| Formula | Space group | System | Functional | Remark | Result | expt. |
|---|---|---|---|---|---|---|
| Ag1 Co1 Cu6 | P4/mmm, No. 123 | - | EAM (force field) | - | polycrystalline shear modulus in the Voigt-Reuss-Hill approximation 29.09 GPa; VRH Young's modulus 80.50 GPa; c11 128.2 GPa; c12 108.5 GPa; c13 105.4 GPa; c33 145.9 GPa | - |
| Br5 Cl1 Rb6 | C2/m, No. 12 | - | SevenNet-l3i5 (machine-learned potential) | - | polycrystalline shear modulus in the Voigt-Reuss-Hill approximation 6.68 GPa; VRH Young's modulus 17.34 GPa; isotropic Poisson ratio (VRH) 0.297; longitudinal sound velocity v_l (polycrystalline) 2.533 km/s; v_t (polycrystal) 1.360 km/s; Debye temperature (elastic) 136.6 K | - |
| cubic CsMnF3 | - | - | PET-OMat-S (machine-learned potential) | not the ground state | polycrystalline shear modulus in the Voigt-Reuss-Hill approximation 28.87 GPa; VRH Young's modulus 74.18 GPa; c11 91.68 GPa; c12 40.29 GPa; c44 31.20 GPa; isotropic Poisson ratio (VRH) 0.285 | - |
| Rb4 Se4 Ti1 | P-43m, No. 215 | - | PET-OMAD-S (machine-learned potential) | - | polycrystalline shear modulus in the Voigt-Reuss-Hill approximation 7.92 GPa; VRH Young's modulus 20.24 GPa; c11 30.48 GPa; c12 7.53 GPa; c44 6.16 GPa | - |
| Br2 Ge1 La2 | R-3m, No. 166 | fixed La2GeI2 cell | MACE-MPA-0+D3(BJ) (machine-learned potential) | - | polycrystalline shear modulus in the Voigt-Reuss-Hill approximation 6.35 GPa; VRH Young's modulus 15.92 GPa; c11 50.02 GPa; c12 17.16 GPa; c13 1.46 GPa; c33 5.72 GPa | - |
| Ge2 Ni3 Pd1 Si2 | Pm, No. 6 | - | PET-OMat-S (machine-learned potential) | - | polycrystalline shear modulus in the Voigt-Reuss-Hill approximation 54.84 GPa; VRH Young's modulus 145.7 GPa | - |
| Hf3 O8 V1 | Cmmm, No. 65 | - | PET-OMat-S (machine-learned potential) | - | polycrystalline shear modulus in the Voigt-Reuss-Hill approximation 107.4 GPa; VRH Young's modulus 282.7 GPa; isotropic Poisson ratio (VRH) 0.316; longitudinal sound velocity v_l (polycrystalline) 6.509 km/s; v_t (polycrystal) 3.378 km/s; Debye temperature (elastic) 514.0 K | - |
| Al2 In1 N6 Y3 | P3m1, No. 156 | - | PET-OMAD-S (machine-learned potential) | - | polycrystalline shear modulus in the Voigt-Reuss-Hill approximation 33.84 GPa; VRH Young's modulus 93.42 GPa; c11 191.2 GPa; c12 95.96 GPa; c13 86.06 GPa; c33 258.5 GPa | - |
| GaSc2AlN4 | P2/m | - | PET-OMAD-S (machine-learned potential) | - | polycrystalline shear modulus in the Voigt-Reuss-Hill approximation 124.8 GPa; VRH Young's modulus 316.0 GPa; isotropic Poisson ratio (VRH) 0.266; longitudinal sound velocity v_l (polycrystalline) 8.819 km/s; v_t (polycrystal) 4.980 km/s; Debye temperature (elastic) 765.3 K | - |
| Ba2ZrHfO6 | Fm-3m | - | PBEsol | - | polycrystalline shear modulus in the Voigt-Reuss-Hill approximation 104.0 GPa; VRH Young's modulus 258.6 GPa; c11 334.9 GPa; c12 84.66 GPa; c44 91.84 GPa | - |
| Al3 As2 N1 | I-4m2, No. 119 | - | SevenNet-l3i5 (machine-learned potential) | doubtful: it relaxed to a cell whose proportions differ from the given one's by over 8% | polycrystalline shear modulus in the Voigt-Reuss-Hill approximation 30.94 GPa; VRH Young's modulus 82.49 GPa; c11 126.4 GPa; c12 48.07 GPa; c13 70.09 GPa; c33 111.3 GPa | - |
| S4 Ta1 Ti1 | Cmmm, No. 65 | - | MACE-MPA-0 (machine-learned potential) | doubtful: the cell is unstable against strain in DFT | polycrystalline shear modulus in the Voigt-Reuss-Hill approximation 26.12 GPa; VRH Young's modulus 70.43 GPa; isotropic Poisson ratio (VRH) 0.348; longitudinal sound velocity v_l (polycrystalline) 4.762 km/s; v_t (polycrystal) 2.298 km/s; Debye temperature (elastic) 283.4 K | - |
| MnCo2Ni | Pmma | - | MEAM (force field) | - | polycrystalline shear modulus in the Voigt-Reuss-Hill approximation 74.21 GPa; VRH Young's modulus 197.0 GPa | - |
| N2 Sc1 Y1 | Cm, No. 8 | - | PET-MAD-S 1.6+D3(BJ) (machine-learned potential) | - | polycrystalline shear modulus in the Voigt-Reuss-Hill approximation 138.2 GPa; VRH Young's modulus 324.2 GPa; highest zone-center phonon frequency of the computed cell 623.9 cm⁻¹; energy relative to the ordered C2/m structure -3.689 meV per atom | - |
| Ba1 Hf1 O6 Sr1 Ti1 | F-43m, No. 216 | - | MACE-MPA-0 (machine-learned potential) | - | polycrystalline shear modulus in the Voigt-Reuss-Hill approximation 97.52 GPa; VRH Young's modulus 244.6 GPa; c11 299.0 GPa; c12 99.18 GPa; c44 95.95 GPa; isotropic Poisson ratio (VRH) 0.254 | - |
| Mg3 Se4 Zn1 | Cmmm, No. 65 | - | SevenNet-0 (machine-learned potential) | - | polycrystalline shear modulus in the Voigt-Reuss-Hill approximation 28.25 GPa; VRH Young's modulus 74.41 GPa | - |
| Hg2 S1 Se1 | P-4m2, No. 115 | - | AM05 | - | polycrystalline shear modulus in the Voigt-Reuss-Hill approximation 11.47 GPa; VRH Young's modulus 32.49 GPa; c33 74.01 GPa; c44 19.38 GPa; v_t (polycrystal) 1.200 km/s; Debye temperature (elastic) 135.6 K | - |
| Cd4 Hg1 Te5 | P3m1, No. 156 | - | Stillinger-Weber (force field) | - | polycrystalline shear modulus in the Voigt-Reuss-Hill approximation 18.72 GPa; VRH Young's modulus 48.98 GPa; c11 68.99 GPa; c12 30.98 GPa; c13 27.74 GPa; c33 72.12 GPa | - |
| CaTi2SnO6 | P4/mmm | - | MACE-MPA-0 (machine-learned potential) | - | polycrystalline shear modulus in the Voigt-Reuss-Hill approximation 92.79 GPa; VRH Young's modulus 238.3 GPa; c11 318.8 GPa; c12 113.7 GPa; c13 114.8 GPa; c33 333.3 GPa | - |
| Ge5 Pb1 Si4 | R3m, No. 160 | - | MACE-MPA-0 (machine-learned potential) | - | polycrystalline shear modulus in the Voigt-Reuss-Hill approximation 30.91 GPa; VRH Young's modulus 80.57 GPa; c11 115.3 GPa; c12 44.54 GPa; c13 42.85 GPa; c33 124.3 GPa | - |
| Fe2CoNi5 | P4/mmm | - | EAM (force field) | - | polycrystalline shear modulus in the Voigt-Reuss-Hill approximation 67.31 GPa; VRH Young's modulus 177.1 GPa; c11 285.4 GPa; c12 56.39 GPa; c13 139.0 GPa; c33 199.3 GPa | - |
| Zn7Se2Te5 | R3m | - | PET-OMat-S (machine-learned potential) | - | polycrystalline shear modulus in the Voigt-Reuss-Hill approximation 21.46 GPa; VRH Young's modulus 55.48 GPa; c11 78.51 GPa; c12 30.69 GPa; c13 23.67 GPa; c33 87.61 GPa | - |
| Hf1 O4 V1 | P21/c, No. 14 | - | MACE-MPA-0 (machine-learned potential) | - | polycrystalline shear modulus in the Voigt-Reuss-Hill approximation 95.42 GPa; VRH Young's modulus 249.7 GPa; isotropic Poisson ratio (VRH) 0.308; longitudinal sound velocity v_l (polycrystalline) 6.996 km/s; v_t (polycrystal) 3.684 km/s; Debye temperature (elastic) 542.5 K | - |
| Cd1 Se2 Zn1 | P3m1, No. 156 | - | Stillinger-Weber (force field) | - | polycrystalline shear modulus in the Voigt-Reuss-Hill approximation 30.09 GPa; VRH Young's modulus 77.38 GPa; ΔE (vs. P-4m2 phase) 5.67 meV per atom | - |
| Mo1 N2 Nb1 | P3m1, No. 156 | - | PET-OMat-S (machine-learned potential) | - | polycrystalline shear modulus in the Voigt-Reuss-Hill approximation 24.30 GPa; VRH Young's modulus 70.51 GPa; c11 245.3 GPa; c12 210.8 GPa; c13 212.5 GPa; c33 479.4 GPa | - |
| Cd6Mg2S3Se5 | R3m | - | PET-OMAD-S (machine-learned potential) | - | polycrystalline shear modulus in the Voigt-Reuss-Hill approximation 34.14 GPa; VRH Young's modulus 88.23 GPa; c11 114.3 GPa; c12 46.65 GPa; c13 50.62 GPa; c33 111.8 GPa | - |
| Co7 Rh1 | C2/m, No. 12 | - | PET-OMat-S (machine-learned potential) | - | polycrystalline shear modulus in the Voigt-Reuss-Hill approximation 88.09 GPa; VRH Young's modulus 224.3 GPa; isotropic Poisson ratio (VRH) 0.273; longitudinal sound velocity v_l (polycrystalline) 5.482 km/s; v_t (polycrystal) 3.063 km/s; Debye temperature (elastic) 451.2 K | - |
| beta-GeTe | - | - | PBEsol | - | polycrystalline shear modulus in the Voigt-Reuss-Hill approximation 47.03 GPa; VRH Young's modulus 110.8 GPa; c11 178.4 GPa; c12 -3.12 GPa; c44 29.29 GPa | GeTe (R3m): shear modulus 20 GPa (resonant ultrasound spectroscopy at room temperature), Young's modulus 50.9 GPa (resonant ultrasound spectroscopy at room temperature) |
| NaH2PO3Te | Cm | - | PBEsol | - | polycrystalline shear modulus in the Voigt-Reuss-Hill approximation 11.97 GPa; VRH Young's modulus 30.28 GPa; isotropic Poisson ratio (VRH) 0.265; longitudinal sound velocity v_l (polycrystalline) 3.423 km/s; v_t (polycrystal) 1.934 km/s | - |
| Co1 Fe2 Ni2 | R-3m, No. 166 | - | MACE-MPA-0 (machine-learned potential) | - | polycrystalline shear modulus in the Voigt-Reuss-Hill approximation 74.90 GPa; VRH Young's modulus 197.4 GPa; c11 301.2 GPa; c12 124.2 GPa; c13 101.6 GPa; c33 373.1 GPa | - |
| Al2 In1 P3 | P3m1, No. 156 | fixed InAl2As3 cell | SevenNet-l3i5 (machine-learned potential) | - | polycrystalline shear modulus in the Voigt-Reuss-Hill approximation 38.55 GPa; VRH Young's modulus 88.49 GPa; c11 95.59 GPa; c12 14.94 GPa; c13 11.87 GPa; c33 108.5 GPa | - |
| Al3As2Sb | Cm | - | SevenNet-l3i5 (machine-learned potential) | - | polycrystalline shear modulus in the Voigt-Reuss-Hill approximation 26.42 GPa; VRH Young's modulus 69.09 GPa; isotropic Poisson ratio (VRH) 0.308; H_V (empirical estimate) 3.989 GPa; longitudinal sound velocity v_l (polycrystalline) 5.040 km/s; v_t (polycrystal) 2.656 km/s | - |